Relaxed structures from a DFT study of Au on Mo's site in MoS2 (R3m)

They can include metastable forms and reference structures, such as a clean host or a free molecule. Learned potentials proposed many of the starting structures, and made any amorphous part.

A periodic cell (AuMo15S32, charge -2, atomic moments summing to 0.9 μB), relaxed in r2SCAN+rVV10 with forces of up to 0.11 eV/Å left:
48
Lattice="6.3508 -3.6667 -6.1949 0 7.3333 -6.1949 6.3508 3.6667 6.1949" pbc="T T T"
S 7.936 0.989 -7.78
S 4.821 6.387 -7.78
S 6.348 3.667 -7.742
S 9.5 3.669 -7.718
S 7.94 6.4 -7.714
S 11.104 6.4 -7.632
Mo 7.935 -0.808 -6.239
Mo 6.334 1.835 -6.197
Mo 9.491 1.836 -6.178
Mo 3.205 1.851 -6.196
Mo 4.753 4.569 -6.197
Mo 7.912 4.569 -6.161
Mo 3.267 7.279 -6.242
Mo 6.335 7.308 -6.181
Mo 11.053 4.534 -6.13
Mo 9.464 7.316 -6.116
S 6.28 -1.781 -4.727
S 1.562 6.338 -4.73
S 4.755 0.945 -4.608
S 7.916 0.928 -4.627
S 3.189 3.65 -4.613
S 9.472 3.625 -4.593
S 6.321 3.653 -4.629
S 4.758 6.394 -4.626
S 7.882 6.395 -4.592
S 10.984 6.333 -4.527
S 12.639 2.035 -1.651
S 3.174 1.84 -1.57
S 11.097 4.617 -1.59
S 9.544 7.304 -1.591
S 8.05 9.942 -1.647
S 6.346 1.823 -1.539
S 9.488 1.786 -1.51
S 4.748 4.582 -1.538
S 7.927 4.577 -1.528
S 6.288 7.323 -1.515
Au 0.464 0.283 -0.158
Mo 4.747 2.738 -0.003
Mo 7.918 2.735 0.024
Mo 11.013 2.857 -0.008
Mo 6.327 5.488 0.021
Mo 7.98 8.114 -0.014
S 3.139 1.814 1.508
S 6.317 1.825 1.565
S 9.502 1.833 1.577
S 4.739 4.558 1.567
S 7.942 4.587 1.557
S 6.337 7.318 1.561

A periodic cell (AuMo31S64, charge -1, atomic moments summing to 1.7 μB), relaxed in r2SCAN+rVV10:
96
Lattice="-12.7017 0 0 -6.3508 -11 0 -6.3508 -3.6667 12.3898" pbc="T T T"
Mo -15.767 -10.988 0.008
Mo -9.635 -10.988 0.009
Mo -12.704 -5.51 0.007
Mo -9.512 -5.49 -0.001
Mo -3.188 -5.493 0
Mo -11.019 -2.828 0.024
Mo -7.926 -2.756 0.003
Mo -4.776 -2.758 0.003
Mo -1.685 -2.83 0.025
Au -12.701 -0.571 0.083
S -15.893 -9.15 1.537
S -12.703 -9.165 1.547
S -9.512 -9.149 1.536
S -6.354 -9.112 1.512
S -14.295 -6.422 1.557
S -11.11 -6.42 1.555
S -7.934 -6.403 1.551
S -4.77 -6.406 1.552
S -12.701 -3.686 1.556
S -9.473 -3.704 1.586
S -6.351 -3.673 1.56
S -3.228 -3.706 1.587
S -10.962 -0.978 1.622
S -1.735 -0.975 1.623
S -7.899 -0.932 1.582
S -4.803 -0.932 1.581
S -19.052 -11.002 4.638
S -15.874 -11.002 4.644
S -12.701 -11.001 4.64
S -9.528 -11.002 4.644
S -17.465 -8.252 4.639
S -14.29 -8.252 4.64
S -11.112 -8.252 4.64
S -7.937 -8.252 4.639
S -15.879 -5.501 4.644
S -12.701 -5.501 4.64
S -9.524 -5.502 4.644
S -6.351 -5.501 4.644
S -14.291 -2.753 4.643
S -11.112 -2.753 4.643
S -7.937 -2.75 4.646
S -4.765 -2.75 4.646
Mo -12.703 -12.83 6.2
Mo -17.465 -10.085 6.195
Mo -14.287 -10.084 6.195
Mo -11.116 -10.084 6.196
Mo -7.939 -10.085 6.195
Mo -15.878 -7.334 6.196
Mo -12.701 -7.334 6.193
Mo -9.526 -7.335 6.197
Mo -6.351 -7.336 6.194
Mo -14.289 -4.585 6.197
Mo -11.114 -4.585 6.198
Mo -7.938 -4.583 6.198
Mo -4.764 -4.583 6.198
Mo -12.702 -1.835 6.196
Mo -9.526 -1.835 6.199
Mo -3.177 -1.835 6.199
S -19.052 -11.002 7.75
S -14.288 -8.251 7.75
S -15.876 -11 7.753
S -12.702 -10.998 7.756
S -9.527 -11 7.753
S -17.465 -8.252 7.751
S -11.115 -8.251 7.75
S -7.938 -8.253 7.751
S -15.878 -5.502 7.753
S -12.701 -5.503 7.751
S -9.526 -5.502 7.754
S -6.351 -5.503 7.753
S -14.289 -2.752 7.753
S -11.115 -2.752 7.754
S -7.937 -2.75 7.757
S -4.765 -2.749 7.757
S -22.23 -12.828 10.838
S -19.053 -12.833 10.839
S -15.875 -12.827 10.841
S -12.704 -12.718 10.792
S -20.639 -10.081 10.837
S -17.466 -10.079 10.839
S -11.111 -10.051 10.818
S -14.293 -10.049 10.819
S -15.843 -7.35 10.82
S -9.559 -7.352 10.819
S -12.702 -7.329 10.829
S -14.258 -4.599 10.816
S -11.143 -4.599 10.818
S -19.051 -7.334 10.873
S -17.377 -4.598 10.866
S -8.022 -4.595 10.866
Mo -20.644 -11.911 12.387
Mo -17.463 -11.911 12.387
Mo -14.286 -11.862 12.364
Mo -11.118 -11.866 12.363
Mo -12.701 -9.151 12.381
Mo -12.702 -3.685 12.388

A periodic cell (AuMo31S64, charge +1, atomic moments summing to 1.7 μB), relaxed in r2SCAN+rVV10:
96
Lattice="-12.7017 0 0 -6.3508 -11 0 -6.3508 -3.6667 12.3898" pbc="T T T"
Mo -12.705 -10.994 0.001
Mo -11.124 -8.249 0.011
Mo -15.875 -5.5 0.001
Mo -12.708 -5.505 0.011
Mo -4.773 -2.752 0.023
Mo -9.57 -11.019 0.082
Mo -1.629 -2.773 0.086
S -15.898 -9.176 1.496
S -6.391 -9.12 1.467
S -4.769 -6.405 1.547
S -11.099 -0.969 1.466
S -7.935 -0.923 1.548
S -12.718 -9.159 1.559
S -9.529 -9.149 1.573
S -14.293 -6.432 1.559
S -11.116 -6.415 1.564
S -7.939 -6.381 1.564
S -12.69 -3.675 1.574
S -9.499 -3.68 1.564
S -6.364 -3.67 1.56
S -3.217 -3.708 1.591
S -4.82 -0.926 1.591
S -1.749 -1.009 1.694
S -19.055 -10.999 4.637
S -15.882 -11.001 4.636
S -12.705 -10.998 4.641
S -9.531 -10.997 4.639
S -17.47 -8.251 4.636
S -14.293 -8.25 4.637
S -11.115 -8.249 4.637
S -7.936 -8.248 4.636
S -15.879 -5.5 4.641
S -12.703 -5.498 4.637
S -9.525 -5.497 4.634
S -6.35 -5.499 4.64
S -14.292 -2.752 4.639
S -11.113 -2.745 4.636
S -7.939 -2.747 4.64
S -4.764 -2.748 4.642
Mo -15.879 -12.831 6.193
Mo -12.704 -12.832 6.194
Mo -9.526 -12.831 6.191
Mo -17.468 -10.083 6.193
Mo -14.295 -10.082 6.192
Mo -11.115 -10.08 6.194
Mo -7.94 -10.082 6.191
Mo -15.881 -7.336 6.192
Mo -12.703 -7.332 6.189
Mo -9.526 -7.33 6.188
Mo -6.352 -7.332 6.194
Mo -14.289 -4.583 6.193
Mo -11.112 -4.581 6.187
Mo -7.94 -4.582 6.191
Mo -4.765 -4.583 6.194
Mo -12.703 -1.832 6.191
S -19.056 -11 7.746
S -15.881 -11 7.749
S -12.704 -10.995 7.745
S -9.527 -10.997 7.746
S -17.469 -8.25 7.749
S -14.29 -8.248 7.743
S -11.113 -8.244 7.743
S -7.942 -8.248 7.746
S -15.876 -5.501 7.744
S -12.698 -5.499 7.743
S -9.527 -5.498 7.744
S -6.356 -5.499 7.748
S -11.116 -2.75 7.746
S -7.942 -2.751 7.748
S -14.289 -2.749 7.746
S -4.764 -2.748 7.746
S -12.734 -12.628 10.714
S -17.309 -4.709 10.715
S -22.207 -12.818 10.797
S -19.042 -12.828 10.828
S -20.633 -10.074 10.829
S -17.477 -10.088 10.84
S -14.305 -10.03 10.799
S -11.098 -10.009 10.798
S -15.842 -7.369 10.798
S -12.685 -7.32 10.827
S -14.221 -4.601 10.797
S -15.893 -12.864 10.866
S -19.091 -7.327 10.867
S -9.521 -7.313 10.864
S -11.097 -4.584 10.863
S -7.943 -4.582 10.936
Au -24.983 -14.419 12.189
Mo -11.115 -11.825 12.329
Mo -15.802 -3.709 12.329
Mo -20.636 -11.912 12.372
Mo -14.346 -11.82 12.363
Mo -15.877 -9.163 12.386
Mo -12.703 -9.15 12.377
Mo -17.413 -6.509 12.364
Mo -14.279 -6.421 12.376

A periodic cell (AuMo31S64, charge -3), relaxed in r2SCAN+rVV10:
96
Lattice="-12.7017 0 0 -6.3508 -11 0 -6.3508 -3.6667 12.3898" pbc="T T T"
Mo -15.743 -11.001 0.007
Mo -9.66 -10.999 0.007
Mo -14.296 -8.251 0.008
Mo -11.108 -8.25 0.008
Mo -7.945 -8.177 0.008
Mo -4.76 -8.178 0.008
Mo -12.702 -5.514 0.008
Mo -9.499 -5.486 0.005
Mo -6.351 -5.481 0.005
Mo -3.202 -5.486 0.006
Mo -11.023 -2.857 0.006
Mo -1.677 -2.855 0.006
Mo -7.927 -2.754 0.004
Mo -4.774 -2.753 0.004
Au -12.7 -0.61 0.006
Mo -6.35 -0.042 0.006
S -15.895 -9.158 1.543
S -9.51 -9.157 1.543
S -12.702 -3.688 1.543
S -12.702 -9.176 1.555
S -6.353 -9.067 1.566
S -14.296 -6.421 1.559
S -11.108 -6.421 1.559
S -7.934 -6.386 1.573
S -4.768 -6.387 1.573
S -9.481 -3.695 1.586
S -6.35 -3.663 1.562
S -3.219 -3.695 1.587
S -10.995 -0.94 1.571
S -7.901 -0.939 1.594
S -4.8 -0.939 1.594
S -1.704 -0.936 1.57
S -19.052 -10.998 4.622
S -15.875 -11 4.636
S -12.702 -11.001 4.632
S -9.528 -11 4.636
S -14.29 -8.25 4.63
S -11.113 -8.25 4.631
S -17.467 -8.249 4.628
S -7.937 -8.249 4.629
S -15.879 -5.499 4.635
S -12.702 -5.5 4.63
S -9.525 -5.499 4.635
S -6.351 -5.499 4.634
S -14.291 -2.749 4.636
S -11.113 -2.749 4.636
S -7.937 -2.749 4.639
S -4.764 -2.749 4.639
Mo -19.053 -12.827 6.189
Mo -12.701 -12.83 6.196
Mo -20.635 -10.084 6.186
Mo -17.469 -10.084 6.186
Mo -14.285 -10.083 6.189
Mo -11.119 -10.084 6.189
Mo -15.877 -7.334 6.189
Mo -12.702 -7.334 6.186
Mo -9.526 -7.333 6.189
Mo -6.351 -7.334 6.186
Mo -14.289 -4.585 6.189
Mo -11.115 -4.585 6.189
Mo -7.936 -4.582 6.194
Mo -4.765 -4.582 6.194
Mo -9.526 -1.833 6.192
Mo -3.176 -1.833 6.193
S -19.052 -10.998 7.748
S -15.877 -10.997 7.746
S -9.526 -10.997 7.746
S -17.466 -8.251 7.745
S -7.938 -8.251 7.745
S -14.288 -8.249 7.745
S -11.115 -8.25 7.744
S -15.877 -5.5 7.747
S -12.702 -5.502 7.744
S -9.527 -5.5 7.747
S -14.288 -2.75 7.747
S -11.116 -2.75 7.747
S -12.702 -10.999 7.754
S -6.351 -5.501 7.751
S -7.937 -2.748 7.754
S -4.765 -2.748 7.755
S -12.704 -12.735 10.842
S -20.646 -10.089 10.847
S -17.46 -10.089 10.846
S -14.284 -10.056 10.83
S -11.119 -10.057 10.83
S -15.834 -7.362 10.813
S -9.568 -7.362 10.814
S -12.701 -7.33 10.837
S -17.347 -4.604 10.832
S -14.253 -4.604 10.807
S -11.15 -4.603 10.807
S -8.054 -4.6 10.834
S -22.244 -12.823 10.863
S -19.053 -12.841 10.852
S -15.863 -12.822 10.862
S -19.053 -7.357 10.861

A periodic cell (AuMo31S64, charge -2, atomic moments summing to 0.8 μB), relaxed in r2SCAN+rVV10 with forces of up to 0.12 eV/Å left:
96
Lattice="-12.7017 0 0 -6.3508 -11 0 -6.3508 -3.6667 12.3898" pbc="T T T"
Mo -14.298 -8.251 0.003
Mo -11.106 -8.25 0.003
Mo -12.702 -5.524 0.005
Mo -9.507 -5.491 0.001
Mo -3.193 -5.489 0.001
Mo -11.028 -2.864 0.009
Mo -1.672 -2.86 0.009
Mo -7.925 -2.752 0.001
Mo -4.775 -2.751 0.001
Au -12.699 -0.615 0.025
Mo -9.418 -0.006 0.005
Mo -6.35 -0.017 0.002
Mo -3.283 -0.002 0.005
S -15.905 -9.159 1.538
S -9.503 -9.158 1.54
S -6.353 -9.041 1.548
S -12.702 -3.701 1.545
S -12.703 -9.166 1.552
S -14.298 -6.426 1.558
S -11.106 -6.425 1.558
S -7.934 -6.376 1.566
S -4.767 -6.376 1.566
S -9.478 -3.7 1.583
S -6.35 -3.659 1.562
S -3.221 -3.698 1.583
S -10.988 -0.963 1.588
S -1.709 -0.958 1.587
S -7.903 -0.932 1.581
S -4.797 -0.931 1.582
S -19.052 -10.997 4.629
S -15.876 -10.999 4.638
S -12.702 -10.999 4.637
S -9.528 -10.999 4.638
S -17.466 -8.247 4.633
S -14.291 -8.249 4.634
S -11.112 -8.249 4.635
S -7.938 -8.247 4.633
S -15.879 -5.498 4.638
S -12.702 -5.498 4.634
S -9.525 -5.498 4.639
S -6.351 -5.497 4.638
S -14.291 -2.749 4.637
S -11.113 -2.749 4.637
S -7.937 -2.748 4.641
S -4.764 -2.748 4.641
Mo -19.053 -12.829 6.19
Mo -12.701 -12.829 6.197
Mo -17.466 -10.081 6.188
Mo -14.288 -10.082 6.191
Mo -11.116 -10.082 6.191
Mo -7.937 -10.081 6.188
Mo -15.878 -7.332 6.192
Mo -12.702 -7.332 6.188
Mo -9.525 -7.332 6.192
Mo -6.351 -7.332 6.19
Mo -14.289 -4.582 6.191
Mo -11.114 -4.582 6.192
Mo -7.937 -4.581 6.195
Mo -4.764 -4.581 6.195
Mo -9.526 -1.832 6.194
Mo -3.176 -1.832 6.194
S -19.053 -10.997 7.746
S -15.878 -10.997 7.747
S -9.526 -10.997 7.747
S -17.466 -8.249 7.747
S -14.288 -8.248 7.745
S -11.116 -8.248 7.744
S -7.938 -8.25 7.747
S -15.876 -5.499 7.748
S -12.702 -5.5 7.745
S -9.527 -5.498 7.749
S -14.288 -2.748 7.748
S -11.116 -2.748 7.748
S -12.702 -10.996 7.751
S -6.351 -5.5 7.751
S -7.938 -2.746 7.753
S -4.764 -2.746 7.754
S -19.054 -12.832 10.844
S -12.704 -12.702 10.833
S -20.647 -10.091 10.839
S -17.46 -10.09 10.839
S -14.287 -10.041 10.822
S -11.116 -10.04 10.823
S -15.836 -7.361 10.814
S -9.565 -7.36 10.814
S -12.7 -7.323 10.829
S -17.358 -4.616 10.836
S -14.257 -4.596 10.814
S -11.145 -4.596 10.814
S -8.041 -4.61 10.837
S -22.251 -12.829 10.855
S -15.858 -12.827 10.853
S -19.053 -7.365 10.861
Mo -14.282 -11.836 12.387
Mo -11.128 -11.835 12.387
Mo -12.702 -9.138 12.388

A periodic cell (AuMo31S64, atomic moments summing to 2.6 μB), relaxed in r2SCAN+rVV10:
96
Lattice="-12.7017 0 0 -6.3508 -11 0 -6.3508 -3.6667 12.3898" pbc="T T T"
Mo -12.701 -5.516 0.006
Mo -9.523 -5.49 -0.001
Mo -3.178 -5.49 -0.001
Mo -11.04 -2.824 0.019
Mo -7.927 -2.752 0.003
Mo -4.774 -2.751 0.003
Mo -1.661 -2.823 0.019
Mo -9.426 -0.007 0.008
Mo -6.351 -0.001 0.001
Mo -3.277 -0.006 0.009
Au -12.701 -0.505 0.073
S -15.902 -9.152 1.533
S -9.502 -9.152 1.535
S -6.351 -9.06 1.538
S -12.702 -9.158 1.553
S -14.293 -6.424 1.559
S -11.111 -6.424 1.559
S -7.936 -6.388 1.554
S -4.766 -6.388 1.553
S -12.702 -3.691 1.558
S -9.485 -3.696 1.583
S -6.351 -3.665 1.561
S -3.217 -3.695 1.583
S -10.976 -0.965 1.614
S -1.725 -0.964 1.613
S -7.899 -0.928 1.581
S -4.803 -0.928 1.581
S -19.053 -10.996 4.641
S -15.876 -10.997 4.645
S -12.702 -10.995 4.642
S -9.527 -10.996 4.645
S -17.465 -8.245 4.642
S -14.291 -8.245 4.642
S -11.111 -8.245 4.642
S -7.938 -8.245 4.642
S -15.878 -5.497 4.646
S -12.702 -5.496 4.643
S -9.525 -5.497 4.646
S -6.351 -5.496 4.644
S -14.29 -2.748 4.645
S -11.113 -2.748 4.645
S -7.938 -2.746 4.646
S -4.764 -2.746 4.646
Mo -19.053 -12.829 6.197
Mo -15.876 -12.83 6.199
Mo -12.702 -12.826 6.2
Mo -9.527 -12.83 6.199
Mo -17.465 -10.079 6.197
Mo -14.288 -10.079 6.196
Mo -11.115 -10.079 6.196
Mo -7.938 -10.079 6.197
Mo -15.879 -7.33 6.199
Mo -12.701 -7.33 6.195
Mo -9.524 -7.33 6.199
Mo -6.351 -7.33 6.197
Mo -14.289 -4.58 6.199
Mo -11.114 -4.58 6.199
Mo -7.937 -4.579 6.2
Mo -4.765 -4.579 6.2
S -14.289 -8.246 7.75
S -11.115 -8.246 7.75
S -19.053 -10.996 7.751
S -15.877 -10.995 7.752
S -12.702 -10.991 7.751
S -9.527 -10.995 7.753
S -17.466 -8.247 7.753
S -7.937 -8.247 7.754
S -15.878 -5.496 7.754
S -12.702 -5.498 7.75
S -9.525 -5.496 7.754
S -6.351 -5.497 7.754
S -14.289 -2.747 7.753
S -11.114 -2.746 7.753
S -7.937 -2.744 7.755
S -4.765 -2.744 7.755
S -22.24 -12.83 10.842
S -19.052 -12.827 10.834
S -15.865 -12.831 10.841
S -12.702 -12.676 10.773
S -20.638 -10.084 10.834
S -17.466 -10.085 10.833
S -14.296 -10.033 10.816
S -11.108 -10.034 10.817
S -15.851 -7.346 10.822
S -12.701 -7.321 10.829
S -9.552 -7.346 10.822
S -14.258 -4.595 10.818
S -11.145 -4.595 10.818
S -19.052 -7.343 10.863
S -17.38 -4.597 10.853
S -8.024 -4.596 10.854
Mo -20.642 -11.912 12.387
Mo -17.462 -11.911 12.387
Mo -14.28 -11.842 12.363
Mo -11.125 -11.843 12.363
Mo -12.703 -9.143 12.382

A periodic cell (AuMo31S64, charge +2, atomic moments summing to 0.9 μB), relaxed in r2SCAN+rVV10 with forces of up to 0.16 eV/Å left:
96
Lattice="-12.7017 0 0 -6.3508 -11 0 -6.3508 -3.6667 12.3898" pbc="T T T"
Mo -12.708 -10.989 0.007
Mo -11.121 -8.255 0.019
Mo -15.874 -5.498 0.008
Mo -12.712 -5.502 0.019
Mo -9.535 -5.497 0.004
Mo -4.779 -2.753 0.029
Mo -1.629 -2.766 0.093
Mo -3.21 -0.03 0.093
S -15.891 -9.169 1.503
S -6.368 -9.1 1.49
S -11.088 -0.952 1.485
S -12.716 -9.158 1.569
S -9.524 -9.146 1.582
S -14.294 -6.429 1.569
S -11.12 -6.419 1.571
S -7.943 -6.389 1.56
S -4.767 -6.397 1.557
S -12.689 -3.677 1.586
S -9.514 -3.673 1.563
S -6.371 -3.669 1.566
S -3.221 -3.709 1.6
S -7.935 -0.92 1.557
S -4.829 -0.926 1.598
S -1.748 -1.006 1.689
S -19.054 -10.996 4.646
S -15.882 -10.998 4.646
S -12.705 -10.995 4.65
S -9.531 -10.995 4.648
S -17.469 -8.248 4.646
S -14.293 -8.247 4.647
S -11.114 -8.246 4.646
S -7.936 -8.245 4.645
S -12.703 -5.496 4.647
S -9.525 -5.495 4.643
S -6.352 -5.497 4.648
S -14.292 -2.748 4.648
S -11.113 -2.743 4.645
S -7.941 -2.744 4.648
S -4.765 -2.745 4.65
S -15.879 -5.498 4.65
Mo -19.054 -12.829 6.198
Mo -15.879 -12.829 6.201
Mo -12.705 -12.829 6.201
Mo -9.526 -12.828 6.199
Mo -17.468 -10.081 6.201
Mo -14.295 -10.08 6.2
Mo -11.115 -10.077 6.2
Mo -7.94 -10.079 6.197
Mo -15.88 -7.333 6.201
Mo -12.703 -7.33 6.198
Mo -9.525 -7.327 6.196
Mo -6.351 -7.33 6.201
Mo -14.288 -4.58 6.2
Mo -11.112 -4.579 6.196
Mo -7.94 -4.579 6.198
Mo -4.765 -4.58 6.201
S -11.112 -8.241 7.75
S -15.876 -5.498 7.75
S -12.698 -5.496 7.749
S -19.057 -10.997 7.752
S -15.881 -10.997 7.756
S -12.704 -10.992 7.75
S -9.527 -10.994 7.752
S -17.469 -8.248 7.756
S -14.29 -8.246 7.751
S -7.941 -8.246 7.752
S -9.526 -5.495 7.753
S -6.356 -5.496 7.754
S -14.29 -2.746 7.752
S -11.116 -2.748 7.752
S -7.942 -2.748 7.755
S -4.764 -2.745 7.752
S -12.713 -12.615 10.71
S -17.303 -4.689 10.716
S -22.201 -12.812 10.804
S -19.04 -12.826 10.832
S -20.633 -10.07 10.834
S -17.481 -10.091 10.848
S -14.309 -10.041 10.818
S -11.096 -10.001 10.802
S -15.861 -7.359 10.817
S -12.693 -7.32 10.834
S -14.221 -4.599 10.802
S -15.886 -12.858 10.87
S -19.085 -7.33 10.87
S -9.523 -7.313 10.87
S -11.1 -4.582 10.871
S -7.935 -4.579 10.963
Au -24.976 -14.403 12.201
Mo -11.109 -11.814 12.335
Mo -15.798 -3.704 12.336
Mo -20.629 -11.907 12.379
Mo -14.343 -11.845 12.374
Mo -12.703 -9.151 12.383
Mo -17.443 -6.496 12.376
Mo -14.286 -6.416 12.384

A periodic cell (AuMo31S64, charge -1, atomic moments summing to 1.6 μB), relaxed in r2SCAN+rVV10 with forces of up to 0.13 eV/Å left:
96
Lattice="-12.7017 0 0 -6.3508 -11 0 -6.3508 -3.6667 12.3898" pbc="T T T"
Mo -11.115 -8.257 0.013
Mo -7.978 -8.136 0.001
Mo -12.708 -5.516 0.011
Mo -9.517 -5.486 0.003
Mo -3.184 -5.487 -0.001
Mo -4.768 -2.749 0.021
Mo -6.354 -0.005 -0.001
Mo -14.291 -2.796 0.075
Mo -3.199 -0.033 0.079
S -11.152 -0.949 1.42
S -15.912 -9.18 1.495
S -7.941 -0.922 1.545
S -12.717 -9.168 1.553
S -9.511 -9.158 1.57
S -6.384 -8.996 1.57
S -14.301 -6.436 1.552
S -11.109 -6.424 1.562
S -7.939 -6.356 1.572
S -4.768 -6.389 1.553
S -12.681 -3.697 1.573
S -9.51 -3.668 1.562
S -6.36 -3.656 1.562
S -3.196 -3.695 1.586
S -4.808 -0.927 1.587
S -1.708 -0.994 1.674
S -19.051 -10.993 4.633
S -15.878 -10.998 4.633
S -12.697 -10.997 4.635
S -9.525 -10.998 4.633
S -17.462 -8.244 4.637
S -14.288 -8.247 4.632
S -11.108 -8.245 4.633
S -7.933 -8.244 4.637
S -15.874 -5.497 4.637
S -12.698 -5.495 4.633
S -9.519 -5.494 4.636
S -6.342 -5.495 4.641
S -14.288 -2.747 4.634
S -11.109 -2.741 4.636
S -7.931 -2.745 4.64
S -4.758 -2.747 4.64
Mo -19.053 -12.828 6.188
Mo -15.873 -12.829 6.192
Mo -12.698 -12.827 6.193
Mo -9.523 -12.828 6.191
Mo -17.464 -10.079 6.191
Mo -14.287 -10.079 6.186
Mo -11.109 -10.077 6.189
Mo -7.939 -10.079 6.189
Mo -15.871 -7.33 6.19
Mo -12.697 -7.33 6.186
Mo -9.522 -7.327 6.19
Mo -6.348 -7.327 6.193
Mo -17.458 -4.576 6.196
Mo -14.285 -4.578 6.189
Mo -11.109 -4.579 6.186
Mo -7.933 -4.579 6.192
S -19.051 -10.995 7.744
S -15.874 -10.995 7.744
S -12.698 -10.988 7.742
S -9.524 -10.994 7.748
S -17.461 -8.247 7.748
S -14.283 -8.248 7.742
S -11.11 -8.242 7.743
S -7.936 -8.246 7.747
S -15.865 -5.5 7.742
S -12.695 -5.497 7.742
S -9.521 -5.492 7.747
S -14.285 -2.746 7.747
S -11.112 -2.745 7.743
S -7.934 -2.746 7.749
S -6.349 -5.497 7.751
S -4.758 -2.745 7.752
S -12.725 -12.572 10.713
S -17.286 -4.756 10.666
S -22.219 -12.827 10.809
S -19.04 -12.835 10.836
S -20.637 -10.082 10.837
S -17.465 -10.097 10.847
S -14.301 -10.02 10.816
S -11.094 -9.988 10.803
S -15.849 -7.365 10.802
S -12.683 -7.309 10.828
S -14.234 -4.6 10.802
S -15.864 -12.864 10.881
S -19.085 -7.356 10.858
S -9.507 -7.305 10.861
S -11.089 -4.583 10.863
S -7.895 -4.569 10.961
Au -24.995 -14.348 12.168
Mo -11.119 -11.806 12.329
Mo -15.821 -3.716 12.337
Mo -20.644 -11.919 12.375
Mo -12.701 -9.13 12.384
Mo -17.437 -6.526 12.36
Mo -14.281 -6.418 12.377

A periodic cell (AuMo31S64, charge +1, atomic moments summing to 1.7 μB), relaxed in r2SCAN+rVV10:
96
Lattice="-12.7017 0 0 -6.3508 -11 0 -6.3508 -3.6667 12.3898" pbc="T T T"
Mo -12.702 -10.991 0
Mo -14.29 -8.239 0.007
Mo -11.118 -8.24 0.007
Mo -7.935 -8.199 0.043
Mo -4.765 -8.198 0.046
Mo -9.53 -5.492 -0.001
Mo -6.351 -5.48 0.011
S -12.701 -3.65 1.522
S -11.018 -0.93 1.525
S -1.681 -0.927 1.525
S -15.877 -9.164 1.564
S -12.703 -9.157 1.564
S -9.528 -9.164 1.56
S -6.352 -9.003 1.647
S -14.284 -6.407 1.56
S -11.124 -6.408 1.559
S -7.951 -6.371 1.572
S -4.751 -6.37 1.573
S -9.502 -3.674 1.558
S -6.35 -3.656 1.563
S -3.199 -3.67 1.562
S -7.899 -0.93 1.573
S -4.802 -0.929 1.572
S -19.053 -10.993 4.641
S -15.877 -10.998 4.641
S -12.702 -10.996 4.64
S -9.526 -10.997 4.642
S -17.463 -8.242 4.641
S -14.291 -8.244 4.64
S -11.113 -8.244 4.64
S -7.941 -8.242 4.642
S -15.878 -5.494 4.643
S -12.701 -5.492 4.639
S -9.525 -5.495 4.644
S -6.351 -5.496 4.643
S -14.291 -2.742 4.641
S -11.112 -2.743 4.64
S -7.938 -2.746 4.644
S -4.763 -2.746 4.644
Mo -19.053 -12.827 6.194
Mo -15.877 -12.829 6.196
Mo -12.702 -12.827 6.195
Mo -9.528 -12.829 6.197
Mo -17.465 -10.076 6.193
Mo -14.289 -10.078 6.192
Mo -11.116 -10.078 6.192
Mo -7.94 -10.076 6.194
Mo -15.878 -7.328 6.196
Mo -12.703 -7.328 6.192
Mo -9.527 -7.329 6.197
Mo -6.352 -7.329 6.194
Mo -14.29 -4.578 6.194
Mo -11.115 -4.578 6.194
Mo -7.938 -4.578 6.197
Mo -4.765 -4.578 6.196
S -19.053 -10.994 7.746
S -15.877 -10.994 7.747
S -12.702 -10.995 7.748
S -9.527 -10.994 7.748
S -17.465 -8.246 7.75
S -14.289 -8.246 7.747
S -11.116 -8.247 7.748
S -15.875 -5.495 7.75
S -12.702 -5.496 7.746
S -14.289 -2.744 7.749
S -11.115 -2.744 7.749
S -7.939 -8.246 7.75
S -9.529 -5.495 7.75
S -6.351 -5.497 7.751
S -7.938 -2.744 7.751
S -4.765 -2.744 7.751
S -19.054 -12.817 10.838
S -20.641 -10.088 10.831
S -17.468 -10.086 10.832
S -15.832 -7.364 10.81
S -9.57 -7.362 10.805
S -19.051 -7.342 10.821
S -12.701 -7.34 10.824
S -17.305 -4.634 10.768
S -14.24 -4.592 10.806
S -11.165 -4.591 10.805
S -8.094 -4.631 10.764
S -22.246 -12.813 10.857
S -15.86 -12.811 10.857
S -12.701 -12.759 10.86
S -14.287 -10.075 10.85
S -11.118 -10.076 10.85
Au -19.053 -4.149 12.292
Mo -19.056 -9.166 12.382
Mo -9.522 -9.154 12.388
Mo -17.388 -6.459 12.359
Mo -8.018 -6.46 12.359
Mo -14.273 -6.418 12.383
Mo -11.13 -6.418 12.382
Mo -15.774 -3.668 12.379
Mo -9.63 -3.67 12.376
